wurtzite zinc(II) selenide (P63mc) (-1% biaxial strain in the (11-20) plane) was studied in HSE06, where its calculated smallest direct gap equals 2.512 eV. In the lab, unstrained ZnSe (wurtzite, P63mc) shows a band gap of 2.83 eV (300 K).

Within PBEsol, Ga2InP3 (Cmc21) (+2.4% biaxial strain in the (100) plane) is found to have a calculated smallest direct gap of 0.765 eV.

Within HSE06, CuKS (Cmcm) is found to have a calculated smallest direct gap of 1.624 eV and a hole mass (harmonic mean over directions) of 0.369 m_e.

Within HSE06, carbon dioxide (C2) is found to have a calculated smallest direct gap of 9.988 eV.

Within HSE06, ThSr2S4 (Cmmm) is found to have a calculated smallest direct gap of 3.758 eV.

BeMg3S2Se2 (R3m) was studied in r2SCAN, where its calculated smallest direct gap equals 3.435 eV.

Y2La2O4TeSe (Amm2) was studied in LC-ωPBE, where its calculated smallest direct gap equals 7.565 eV.

Within HSE06, ZnS (P3m1) (+1.6% biaxial strain in the (0001) plane) is found to have a calculated smallest direct gap of 3.260 eV. Experimentally, unstrained ZnS (β, F-43m) has a band gap of 3.6 eV (0 K).

Within HSE06, SrPbSSe (P4/mmm) is found to have a calculated smallest direct gap of 1.418 eV.

Within HSE06, CaCdO2 (P4/mmm) is found to have a calculated smallest direct gap of 2.782 eV. Experiment gives Cd0.5Ca0.5O (alloy, Fm-3m) an optical gap of 2.83 eV.

Within HSE06, AlInPSb (Pmm2) (-3% biaxial strain in the (001) plane) is found to have a calculated smallest direct gap of 0.832 eV.

ZrAuAl (F-43m) was studied in HSE06, where its calculated smallest direct gap equals 0.900 eV.

HgMg3S4 (P-43m) (+3% biaxial strain in the (110) plane) was studied in HSE06, where its calculated smallest direct gap equals 2.666 eV.

Within GLLB-SC, mercury(I) bromide (I4/mmm) (on the lattice of HgCl) is found to have a calculated smallest direct gap of 3.533 eV.

Na2GeN2 (I4/mmm) (+0.75% biaxial strain in the (100) plane) was studied in GLLB-SC, where its calculated smallest direct gap equals 2.189 eV.

Ag2HgSnSTe3 (Cm) (at 4 GPa) was studied in CAM-B3LYP+SOC, where its calculated smallest direct gap equals 2.709 eV.

GaInS2 (P21/m) (+0.8% biaxial strain in the (010) plane) was studied in HSE06, where its calculated smallest direct gap equals 2.025 eV, its energy relative to the unstrained cell equals 0.356 meV/atom and its mean in-plane stress, positive in tension equals 0.235 GPa.

Within LMBJ, CaAl2S4 (I422) is found to have a calculated smallest direct gap of 4.475 eV. As measured, CaAl2S4 (Fddd) has a band gap of 4.83 eV (single crystal, 13 K, optical absorption).

Within HSE06, Cs5H3F2 (C2/m) (+2.4% biaxial strain in the (001) plane) is found to have a calculated smallest direct gap of 3.905 eV.

Within PBE0, SrCaNI (P-3m1) is found to have a calculated smallest direct gap of 3.879 eV.

Al2GaAs3 (C222) was studied in B3PW91, where its calculated smallest direct gap equals 2.412 eV.

Within HSE06, VCu3S4 (P-43m) (remark: doubtful) is found to have a calculated smallest direct gap of 1.086 eV.

TlRbI2O6 (Pm) (on the lattice of KRbI2O6) was studied in HSE06, where its calculated smallest direct gap equals 3.921 eV.

Within HSE06, Mg2SnSiN4 (I-42m) (-4.5% uniaxial strain along [100]) is found to have a calculated smallest direct gap of 3.223 eV.

Within HSE06, silver gallium telluride (I-42d) (-3% biaxial strain in the (110) plane) is found to have a calculated smallest direct gap of 1.346 eV, an energy relative to the unstrained cell of 13.67 meV/atom and a mean in-plane stress, positive in tension of -2.373 GPa. When unstrained AgGaTe2 (chalcopyrite, I-42d) is measured, the band gap is 1.35 eV.

C (Fd-3m) (+3% biaxial strain in the (110) plane) was studied in HSE06, where its calculated smallest direct gap equals 6.147 eV. In experiments on unstrained C (diamond, Fd-3m), the smallest direct gap is 7.12 eV (single crystal, 133 K, reflectance).

Al3Ga2As3Sb2 (Imm2) (+1.5% biaxial strain in the (001) plane) was studied in r2SCAN, where its calculated smallest direct gap equals 1.071 eV.

Pb2ZnO2I2 (C2/m) was studied in HSE06, where its calculated smallest direct gap equals 3.228 eV.

In2CH2 (P-3m1) was studied in HSE06, where its calculated smallest direct gap equals 1.795 eV, its elastic constant C11 equals 114.4 GPa, its elastic constant C12 equals 30.53 GPa, its elastic constant C13 equals 0.47 GPa, its elastic constant C33 equals 5.01 GPa and its elastic constant C44 equals 0.27 GPa.

NaSrAlH6 (F-43m) was studied in HSE06, where its calculated smallest direct gap equals 3.620 eV, its hole mass (harmonic mean over directions) equals 0.592 m_e, its shear modulus (Hill average) equals 25.37 GPa, its Young's modulus (Hill average) equals 61.48 GPa, its elastic constant C11 equals 69.33 GPa and its elastic constant C12 equals 18.66 GPa.

GeSi3 (P-4m2) was studied in PBEsol, where its calculated smallest direct gap equals 0.528 eV.

Within LDA, Al3BP3As (Pmm2) (+1% biaxial strain in the (001) plane, other dimensions held) is found to have a calculated smallest direct gap of 0.714 eV.